formula & space group & case & method & remark & result & expt. \\
\hline
Cs2CeBr6 (cesium cerium bromide) & P-3m1 & using the Cs2CeCl6 cell parameters & PET-OMat-S (machine-learned potential) & - & elastic constant C44 5.92 GPa; Poisson's ratio (Hill average) 0.324; longitudinal speed of sound in a polycrystal 2.586 km/s; transverse speed of sound in a polycrystal 1.319 km/s; elastic Debye temperature 133.9 K & - \\
intermetallic V2Pd3 & I4/mmm & uniaxially strained by -1.5% along [110] & OFR2 & - & density of states within about 0.2 eV of the Fermi level 1.005 states/eV per atom & - \\
intermetallic LuLiSn2 & P4/nmm & - & r2SCAN+D3(BJ) & - & computed band gap 0.0 eV & - \\
Ni2CuZn & Fm-3m & - & r²SCAN & - & formation energy -0.1 eV/atom & - \\
AuPd3 & Cmmm & at 1.5 GPa & LDA (VWN) & - & density of states within about 0.2 eV of the Fermi level 1.524 states/eV per atom; mean Fermi velocity 2.698 10⁵ m/s & - \\
C5H11NO2 & P21/c & at 6 GPa & r2SCAN+D3(BJ)-ATM & doubtful & hole mass (harmonic mean over directions) 3.240 m_e & - \\
SrNiPdInSi & Pma2 & - & r²SCAN & - & density of states within about 0.4 eV of the Fermi level 0.551 states/eV per atom & - \\
CdPb4S4Se & R3m & uniaxially strained by +2.25% along [11-20] & HSE & - & computed smallest direct gap 1.023 eV & - \\
intermetallic Co3Al2 & P4/mmm & - & MGGAC & - & density of states within about 0.2 eV of the Fermi level 0.475 states/eV per atom; spin polarisation near the Fermi level -42.12 %; largest spin moment on one atom 2.138 μB & - \\
CuSnSb (copper tin antimonide) & P3m1 & - & r2SCAN-L & - & volume 24 Å³/atom & - \\
ZrNiGe (zirconium nickel germanide) & P4/nmm & - & MACE-MPA-0 (machine-learned potential) & - & elastic constant C44 79.60 GPa; Poisson's ratio (Hill average) 0.281; longitudinal speed of sound in a polycrystal 5.680 km/s; transverse speed of sound in a polycrystal 3.134 km/s; elastic Debye temperature 411.9 K & - \\
intermetallic Sc2Au2Zn3 & C2/m & +2.4% equibiaxial strain in (100), other strain components zero & PET-OMAD-S (machine-learned potential) & - & energy relative to the unstrained cell 13.60 meV/atom; mean in-plane stress, positive in tension 4.981 GPa & - \\
V2Pt3S6Se4 & P3m1 & - & PBEsol+DMFT & - & largest lasting moment of a d shell in the paramagnet 1.224 μB; largest instantaneous moment of a d shell 2.043 μB; mass enhancement of the quasiparticles 1.994 & - \\
SnPb2TeO4Br2 & Amm2 & +1.2% biaxial strain parallel to (100) & GGA-PBEsol & - & volume 20 Å³/atom & - \\
Hf3Ga2 & P4/mbm & - & optB88-vdW & doubtful: it includes the strain energy of another functional's geometry & formation energy -0.5 eV/atom & - \\
Sr2Mn4Si3Ge & Amm2 & - & HSE & - & computed band gap 0.0 eV & - \\
intermetallic TaPb2 & Fddd & uniaxially strained by +2% along [010] & vdW-DF2 & - & density of states within about 0.4 eV of the Fermi level 0.568 states/eV per atom & - \\
FeRh2Ge (iron rhodium germanide) & I4/mmm & collinear up-up-down state & GGA-PBEsol & - & mean distance to the nearest neighbour 2.598 Å & - \\
intermetallic Eu2PtCuAl4 & Amm2 & - & r²SCAN & - & magnetic moment 1.8 μB/atom & - \\
tetragonal BaTiO3 & P4mm & +2.4% uniaxial strain along [110] & GGA-PBEsol & - & volume 13 Å³/atom & unstrained BaTiO3 (P4mm): volume = 12.86 Å³/atom (diffraction) \\
intermetallic Co2Rh3Al3 & P4/mmm & - & SOGGA & doubtful: it includes the strain energy of another functional's geometry & formation energy -0.6 eV/atom & - \\
Rb3SbF6 & R3 & - & HSE & - & computed smallest direct gap 5.705 eV & - \\
intermetallic Au3Ga & Immm & - & DFT-LDA & doubtful: it includes the strain energy of another functional's geometry & formation energy -0.1 eV/atom & - \\
intermetallic CoRh & Pnma & using the CoNi cell parameters & HSEsol & doubtful: it relaxed to a cell whose proportions differ from the given one's by over 8% & computed band gap 0.0 eV & - \\